BaZn2As2 (P-3m1) by PBEsol -> cell volume per atom 23 A^3/atom; vs lab value: BaZn2As2 (Pnma): volume = 23.19 Å³/atom (diffraction)